1. Mg2SeTe (I-42d), at 4.5 GPa: DD-RSH-CAM calculated min. direct gap 4.067 eV
2. trigonal BaSWO₆ (No. 143): HSE06 calculated min. direct gap 4.710 eV
3. Pb2Zn3S2Se3 (R3m): rev-vdW-DF2 calculated min. direct gap 1.045 eV
4. LiO (P-62m), at 6 GPa: LDA calculated min. direct gap 2.779 eV [measured: LiO (P63/mmc) at ambient pressure: optical gap 3.0 eV (powder, 295 K, UV/Vis diffuse reflectance)]